r2SCAN meta-GGA predicts that trigonal CuLaMgP₂ (#156) has a volume of 20.6 A^3/atom.
r2SCAN meta-GGA gives rock-salt scandium(III) nitride (#225) ((110) in-plane biaxial strain of +1.5%) a volume of 11.6 A^3/atom. Experiment gives unstrained ScN (Fm-3m) a volume of 11.39 Å³/atom (diffraction).
r2SCAN meta-GGA gives In3P2 (P-3m1) a frequency of the lowest Γ-point optical mode (negative values denote imaginary frequencies) of 56.13 cm^-1.
HSE06 hybrid DFT gives monoclinic ordered Hf₂In₀.₅Ga₀.₅ (#12) a near-Fermi-level density of states (DOS, window half-width ≈ 0.2 eV) of 0.355 states/eV per atom.
r2SCAN+D3(BJ)+SOC gives tetragonal Mo₇Ti (#123) a near-Fermi-level density of states (DOS, window half-width ≈ 0.2 eV) of 0.474 states/eV per atom.
vdW-DF2 gives bismuthinite (bismuth trisulfide) a formation energy of -0.48 eV per atom. Measurements on it find a formation enthalpy of -143.1 kJ/mol (bismuthinite).
PET-OMat-S (machine-learned potential) predicts that orthorhombic GaBNAs (#26) has an arithmetic mean of the Voigt and Reuss shear moduli of 72.71 GPa, an E_VRH of 183.7 GPa, a Poisson's ratio νH in the Hill approximation of 0.263, a polycrystalline longitudinal sound velocity of 6.468 km s⁻¹, a polycrystalline transverse sound velocity of 3.668 km s⁻¹ and a Debye temperature ΘD from the average sound velocity of 516.2 K.
BEEF-vdW gives MgHg4S4Se (R3m) (+1.6% biaxial strain in the (0001) plane) an energy difference ΔE with respect to the unstrained lattice of 3.241 meV/atom and a mean in-plane stress (negative in compression) of 1.196 GPa.
TASK gives monoclinic Ga₃InSbAs₃ (#6) a theoretical E_gap of 0.00 eV.
HSE06+D3(BJ) gives rhombohedral NbBTe (#166) (remark: without LO-TO splitting) a highest phonon wavenumber at q = 0 (without LO–TO splitting) of 662 cm^-1.
DFT (PBEsol) gives rhombohedral TlInSe₂ (#160) a frequency of the lowest Γ-point optical mode (negative values denote imaginary frequencies) of 47.60 cm^-1.
MS1 predicts that SrAg2Se2 (P-3m1) has a volume of 24.9 A^3/atom.